Computed values

We ran r2SCAN+SOC on Sr2Rh4GeSb3 (P-4m2, #115) and found that its mean density of states in a window of roughly ±0.4 eV centred on E_F is 0.599 states/eV per atom.
When substitutional Cu on the Co site (Cu_Co) (site 7 of 7) in IrRh6Co7 (P3m1, #156) (14.3% Cu) is calculated with DFT-LDA, the mean density of states in a window of roughly ±0.4 eV centred on E_F is 1.340 states/eV per atom, the spin polarization P close to the Fermi level is -4.91 %, the net μ_spin per cell is 10.7 Bohr magnetons and the maximum spin magnetic moment on a single atom is 1.636 Bohr magnetons.
We ran HSE06 hybrid DFT on Sb substituting for Nb (site 3 of 4) in Ta3Nb4CN6 (I4mm) (12.5% Sb) (remark: doubtful: the cell isn't fully relaxed) and found that its mean density of states in a window of roughly ±0.4 eV centred on E_F is 0.322 states/eV per atom.
When MgRhSi2 (Cmcm) is calculated with TM, the mean density of states in a window of roughly ±0.4 eV centred on E_F is 0.271 states/eV per atom.
When substitutional Pt on the Cu site (Pt_Cu) in AuCu2InSn4 (P-3m1, #164) (1 in 8) is calculated with SCAN, the mean density of states in a window of roughly ±0.4 eV centred on E_F is 0.404 states/eV per atom.
We ran HSE06 hybrid DFT on O substituting for N (site 2 of 3) in Nb4VN5 (P-6m2) (1 in 20) and found that its mean density of states in a window of roughly ±0.4 eV centred on E_F is 0.069 states/eV per atom.
We ran DFT (PBEsol) on MgRuIn2 (Cmcm, #63) and found that its mean density of states in a window of roughly ±0.4 eV centred on E_F is 0.451 states/eV per atom.
When Mg2Pd3Sn (C2/m, #12) is calculated with rev-vdW-DF2, the mean density of states in a window of roughly ±0.4 eV centred on E_F is 0.369 states/eV per atom.
When Hf substituting for Bi in La2BiO2 (I4/mmm) (11.1% Hf) is calculated with optB86b-vdW, the mean density of states in a window of roughly ±0.4 eV centred on E_F is 0.308 states/eV per atom.
We ran AM05 on trirutile WV2O6 and found that its mean density of states in a window of roughly ±0.4 eV centred on E_F is 0.580 states/eV per atom, its spin polarization P close to the Fermi level is 42.28 % and its maximum spin magnetic moment on a single atom is 1.418 Bohr magnetons. When it is measured, the ordered moment is 0.9 μB (for V, neutron powder diffraction).
When La2Ni2Sn (P4/mbm, #127) is calculated with DFT-LDA, the mean density of states in a window of roughly ±0.4 eV centred on E_F is 0.741 states/eV per atom.
We ran OFR2 on In2ScAg2Pd (I4/mmm, #139) and found that its mean density of states in a window of roughly ±0.4 eV centred on E_F is 0.301 states/eV per atom.
We ran HSE06 hybrid DFT on Cu substituting for Ni in V2NiSi2 (C2/m) (1 in 6) and found that its mean density of states in a window of roughly ±0.4 eV centred on E_F is 0.362 states/eV per atom.
When substitutional I on the Se site (I_Se) (site 2 of 4) in TaMo4S6Se4 (Cm, #8) (1 in 8) is calculated with rev-vdW-DF2, the mean density of states in a window of roughly ±0.4 eV centred on E_F is 0.163 states/eV per atom.
We ran rVV10 on TiPtSTe3 (P3m1, #156) and found that its mean density of states in a window of roughly ±0.4 eV centred on E_F is 0.673 states/eV per atom, its spin polarization P close to the Fermi level is 19.45 % and its maximum spin magnetic moment on a single atom is 0.224 Bohr magnetons.
We ran DFT (PBEsol) on In substituting for Au (next to 6 Au and 6 Pd) in Pd2Au7 (P-31m) (1 in 21) (remark: doubtful) and found that its mean density of states in a window of roughly ±0.4 eV centred on E_F is 0.344 states/eV per atom.
When substitutional Cu on the Ni site (Cu_Ni) in MnFePtNi (Imm2, #44) (1 in 8) is calculated with r2SCAN meta-GGA, the mean density of states in a window of roughly ±0.4 eV centred on E_F is 0.919 states/eV per atom, the spin polarization P close to the Fermi level is -3.17 %, the net μ_spin per cell is 0.510 Bohr magnetons and the maximum spin magnetic moment on a single atom is 3.640 Bohr magnetons.
When substitutional Hf on the vanadium site (Hf_V) in VMo7 (R-3m, #166) (1 in 4) is calculated with r2SCAN meta-GGA, the mean density of states in a window of roughly ±0.4 eV centred on E_F is 0.510 states/eV per atom.
When a neutral Y antisite on the La site (Y_La) in La2Y2O (P4/mmm, #123) (30-atom cell) is calculated with HSE06 hybrid DFT, the mean density of states in a window of roughly ±0.4 eV centred on E_F is 0.792 states/eV per atom.
When substitutional Zr on the Hf site (Zr_Hf) in ScHfCoZn (P4mm, #99) (25% Zr) is calculated with DFT (PBEsol), the mean density of states in a window of roughly ±0.4 eV centred on E_F is 0.777 states/eV per atom and the spin polarization P close to the Fermi level is -2.77 %.
We ran HSEsol on a neutral Si antisite on the Te site (Si_Te) (site 2 of 2) in Sc8SiAs3Te4 (R-3m, #166) (32-atom cell) and found that its mean density of states in a window of roughly ±0.4 eV centred on E_F is 0.265 states/eV per atom.
We ran DFT (PBEsol) on substitutional Hf on the Ti site (Hf_Ti) in B11 TiAg (1 in 16) and found that its mean density of states in a window of roughly ±0.4 eV centred on E_F is 0.568 states/eV per atom.
We ran DFT (PBEsol) on Sr2PdGa10 (I4/mmm, #139) (remark: doubtful: it relaxed to a cell whose proportions differ from the given one's by over 8%) and found that its mean density of states in a window of roughly ±0.4 eV centred on E_F is 0.276 states/eV per atom.
When TaWS3Se (P1) is calculated with HISS, the mean density of states in a window of roughly ±0.4 eV centred on E_F is 0.274 states/eV per atom.